Calculated properties

- Ag2GeSbS4 (Pmn21): HSE06 calculated band gap 0.00 eV
- CuNiAl3 (Cmcm): HSE06 calculated band gap 0.00 eV
- lutetium dodecaboride (LuB12) (Fm-3m), (001) face, film thickness 3.7 Å: HSE06 calculated band gap 0.00 eV [expt.: bulk LuB12 (Fm-3m): band gap 0 eV (a metal, no gap)]
- Y3PSe2 (P-3m1), (10-10) surface, 13.8 Å film: rMS-RPBEl calculated band gap 0.00 eV
- Hf2CuGa2 (P4/mbm), (100) face, film thickness 12.7 Å: PBEsol calculated band gap 0.00 eV
- Pt4CuGa (C2/m), (100) surface, 11.0 Å film: r2SCAN calculated band gap 0.00 eV
- K2TiBr4I2 (C2/m), (001) surface, 12.5 Å film: r2SCAN calculated band gap 1.54 eV
- Hf3CuC (Cmcm), (110) surface, 6.3 Å film: HSE12 calculated band gap 0.00 eV